When zeta-Nb₂O₅ is calculated with PBEsol, the cell parameter a is 12.79 Å, the b is 4.886 Å, the c is 5.550 Å, the D_calc is 5.255 g/cc, the mean nearest-neighbor separation is 1.862 Å and the cell angle beta (conventional cell) is 104.4 degrees. In experiments on Nb2O5 (C2/c), a = 12.73 Å (crystal structure determination, on the paper's own axes) and the density is 5.29 g/cm³ (B, X-ray).
We ran PBEsol on YScHf₂O₇ (C2) and found that its cell parameter a is 6.733 Å, its b is 9.107 Å, its c is 5.461 Å, its D_calc is 6.053 g/cc, its mean nearest-neighbor separation is 1.995 Å and its cell angle beta (conventional cell) is 98.97 degrees.
When InAl₂As₃ (P3m1) is calculated with PBEsol, the cell parameter a is 4.110 Å, the c is 10.08 Å, the D_calc is 4.433 g/cc and the mean nearest-neighbor separation is 2.482 Å.
We ran PBEsol on SrHfBi2Sb2 (Aem2) and found that its cell parameter a is 18.63 Å, its b is 6.197 Å, its c is 6.073 Å, its D_calc is 8.787 g/cc, its mean nearest-neighbor separation is 3.041 Å and its d_min(Sr–first shell) is 3.345 Å.
We ran PBE on enargite Cu₃AsS₄ ((001) biaxial strain, ε = +0.5%) and found that its cell parameter a is 7.521 Å, its b is 6.528 Å, its c is 6.185 Å, its D_calc is 4.307 g/cc, its mean nearest-neighbor separation is 2.297 Å and its d_min(Cu–first shell) is 2.298 Å. In the lab, Cu3AsS4 (Pmn21) shows a = 7.426, b = 6.452, c = 6.163 Å (diffraction, on the paper's own axes). In the lab, unstrained Cu3AsS4 (enargite, Pmn21) shows a density of 4.45 g/cm³.
We ran rev-vdW-DF2 on SnZnS₂ (P-6m2) (under 1.5 GPa pressure) and found that its cell parameter a is 3.796 Å, its c is 16.41 Å, its D_calc is 4.024 g/cc, its mean nearest-neighbor separation is 2.429 Å, its d_min(S–first shell) is 2.231 Å and its first-shell S bond distance (max.) is 2.652 Å.
We ran PBEsol on HgZn₃S₃Se (P3m1) and found that its cell parameter a is 3.909 Å, its c is 12.97 Å, its D_calc is 5.534 g/cc, its mean nearest-neighbor separation is 2.364 Å, its d_min(S–first shell) is 2.311 Å and its first-shell S bond distance (max.) is 2.511 Å.
We ran PBE on zincite (ZnO) (+0.5% [0001] uniaxial strain) and found that its cell parameter a is 3.282 Å, its c is 5.333 Å, its D_calc is 5.434 g/cc, its mean nearest-neighbor separation is 2.004 Å, its d_min(Zn–first shell) is 2.004 Å and its first-shell Zn bond distance (max.) is 2.013 Å. In experiments on unstrained ZnO (P63mc), a = 3.25, c = 5.204 Å (bulk). In experiments on unstrained ZnO (zincite, P63mc), the density is 5.6 g/cm³.
When RuO₂ (Pa-3) is calculated with PBEsol, the cell parameter a is 4.817 Å, the D_calc is 7.909 g/cc and the mean nearest-neighbor separation is 1.972 Å. Measurements on it find a = 4.859 Å (time-of-flight neutron powder diffraction). Measurements on RuO2 (P42/mnm) find a density of 7.05 g/cm³.
We ran PBEsol on monoclinic ZrO₂ (P2₁/c) ((010) biaxial strain, ε = -0.8%) and found that its cell parameter a is 5.087 Å, its b is 5.245 Å, its c is 5.253 Å, its D_calc is 5.923 g/cc, its mean nearest-neighbor separation is 2.081 Å and its d_min(Zr–first shell) is 2.050 Å. As measured, ZrO2 (monoclinic (baddeleyite), P21/c) has a = 5.145, b = 5.208 Å (on the paper's own axes). As measured, unstrained ZrO2 (baddeleyite, P21/c) has a density of 5.89 g/cm³.
We ran PBE on YFeNi₄Se₈ (F-43m) and found that its cell parameter a is 10.51 Å, its D_calc is 5.782 g/cc, its mean nearest-neighbor separation is 2.471 Å, its d_min(Fe–first shell) is 2.465 Å and its first-shell Fe bond distance (max.) is 2.465 Å.
When Ca₅Mg₄Co₂ (Pbam) is calculated with PBE, the cell parameter a is 8.420 Å, the b is 18.30 Å and the c is 3.793 Å.
When K2CdSe2O6 (R-3m) (-1% biaxial strain in the (0001) plane) is calculated with PBE, the cell parameter a is 5.739 Å, the c is 19.53 Å, the D_calc is 3.974 g/cc, the mean nearest-neighbor separation is 1.991 Å, the d_min(O–first shell) is 1.726 Å and the first-shell O bond distance (max.) is 1.726 Å. Experimentally, unstrained K2CdSe2O6 (R-3m) has a = 5.697, c = 18.949 Å (298 K, diffraction).
We ran r2SCAN on Cd₆SSe₅ (R3) and found that its cell parameter a is 7.465 Å, its c is 21.07 Å, its D_calc is 5.395 g/cc and its mean nearest-neighbor separation is 2.610 Å.
We ran LDA on Au₂AgSn (P-6m2) ((0001) biaxial strain, ε = -1%) and found that its cell parameter a is 4.123 Å, its c is 5.571 Å, its D_calc is 12.56 g/cc, its mean nearest-neighbor separation is 2.748 Å, its d_min(Sn–first shell) is 2.770 Å and its first-shell Sn bond distance (max.) is 2.770 Å.
When BaFe₂S₄ (I4/m) is calculated with LDA, the cell parameter a is 7.272 Å, the c is 4.954 Å, the D_calc is 4.782 g/cc, the mean nearest-neighbor separation is 2.246 Å, the d_min(Fe–first shell) is 2.090 Å and the first-shell Fe bond distance (max.) is 2.090 Å.
When FeCo₃ (Pmm2) ((010) biaxial strain, ε = -3%) is calculated with PBE, the cell parameter a is 2.434 Å, the b is 4.187 Å, the c is 4.183 Å, the D_calc is 9.062 g/cc, the mean nearest-neighbor separation is 2.413 Å and the d_min(Fe–first shell) is 2.418 Å.
We ran PBEsol on MgGeSb₂ (Pna2₁) ((001) biaxial strain, ε = +0.5%) and found that its cell parameter a is 7.643 Å, its b is 9.057 Å, its c is 7.263 Å, its D_calc is 4.498 g/cc, its mean nearest-neighbor separation is 2.681 Å and its d_min(Ge–first shell) is 2.635 Å.
When trigonal Te (P3₁21) is calculated with PBE (remark: doubtful), the cell parameter a is 4.478 Å and the mean nearest-neighbor separation is 2.915 Å. Experiment gives it a = 4.457, c = 5.927 Å (hexagonal).
When BiFeO₃ (P4mm) is calculated with rev-vdW-DF2, the cell parameter a is 3.715 Å, the c is 4.749 Å, the D_calc is 7.927 g/cc and the mean nearest-neighbor separation is 1.995 Å. Experimentally, BiFeO3 (R3c) has a density of 8.37 g/cm³.
When ErNiAuGa2 (P4/nmm) is calculated with PBE, the cell parameter a is 4.197 Å and the c is 10.13 Å.
We ran PBE+D3(BJ) on WMo₂VS₈ (Pmm2) ((100) biaxial strain, ε = -1.5%) and found that its cell parameter a is 3.164 Å, its b is 11.68 Å, its c is 5.380 Å, its D_calc is 5.704 g/cc, its mean nearest-neighbor separation is 2.367 Å and its d_min(S–first shell) is 2.341 Å.
When SeS (P2) (under 3 GPa pressure) is calculated with PBE+D3(BJ), the cell parameter a is 4.839 Å, the b is 3.831 Å, the D_calc is 4.419 g/cc, the mean nearest-neighbor separation is 2.219 Å, the first-shell S bond distance (max.) is 2.318 Å and the change in cell volume is -11.95 %. When SeS (phase not stated) at ambient pressure is measured, the density is 3.056 g/cm³ (273 K).
When Ba₃SnTi₂O₉ (P4/mmm) (under 16 GPa pressure) is calculated with PBE, the cell parameter a is 3.962 Å, the c is 11.85 Å, the D_calc is 6.877 g/cc, the mean nearest-neighbor separation is 2.120 Å, the d_min(Ba–first shell) is 2.770 Å and the first-shell Ba bond distance (max.) is 2.852 Å.
When Al2PAs (R3m) is calculated with PBEsol, the cell parameter a is 3.942 Å, the c is 19.32 Å, the D_calc is 3.064 g/cc, the mean nearest-neighbor separation is 2.393 Å, the d_min(Al–first shell) is 2.371 Å and the first-shell Al bond distance (max.) is 2.456 Å.
We ran PBE on KBiO₂ (R-3m) (under 15 GPa pressure) and found that its cell parameter a is 3.471 Å, its c is 17.73 Å, its D_calc is 7.539 g/cc, its mean nearest-neighbor separation is 2.439 Å, its d_min(O–first shell) is 2.384 Å and its first-shell O bond distance (max.) is 2.384 Å.
When Zr₂Se₃S (Cm) ((100) biaxial strain, ε = +0.5%) is calculated with PBE+D3(BJ), the cell parameter a is 13.53 Å, the b is 3.727 Å, the c is 6.444 Å, the D_calc is 5.245 g/cc, the mean nearest-neighbor separation is 2.617 Å and the d_min(Zr–first shell) is 2.554 Å.
We ran PBE on ZnBi₂O₆ (P4₂/mnm) ((001) biaxial strain, ε = +3%) and found that its cell parameter a is 5.088 Å, its c is 9.728 Å, its D_calc is 7.642 g/cc, its mean nearest-neighbor separation is 2.125 Å, its d_min(O–first shell) is 2.110 Å and its first-shell O bond distance (max.) is 2.216 Å. In the lab, unstrained ZnBi2O6 (trirutile, P42/mnm) shows a = 4.841, c = 9.751 Å (X-ray diffraction).
We ran r2SCAN on Sc₅Al₃N₈ (R-3m) (under 4 GPa pressure) and found that its cell parameter a is 3.061 Å, its c is 59.64 Å, its D_calc is 4.300 g/cc, its mean nearest-neighbor separation is 2.140 Å, its d_min(N–first shell) is 2.090 Å and its first-shell N bond distance (max.) is 2.205 Å.
When MgCd₃Zn₄O₈ (P3m1) ((0001) biaxial strain, ε = +1%) is calculated with PBEsol, the cell parameter a is 6.786 Å, the c is 5.426 Å, the D_calc is 5.763 g/cc, the mean nearest-neighbor separation is 2.008 Å, the d_min(Zn–first shell) is 1.957 Å and the first-shell Zn bond distance (max.) is 2.047 Å.
When RuCo3NiSi10 (Cm) (at 12 GPa) is calculated with r2SCAN, the cell parameter a is 12.38 Å, the b is 3.695 Å, the c is 9.180 Å, the D_calc is 5.542 g/cc, the mean nearest-neighbor separation is 2.262 Å and the d_min(Si–first shell) is 2.237 Å.
When NiIn₄ (Ccce) is calculated with PBE, the cell parameter a is 6.261 Å, the b is 12.18 Å, the c is 6.177 Å, the D_calc is 7.305 g/cc, the mean nearest-neighbor separation is 2.704 Å and the d_min(In–first shell) is 2.704 Å.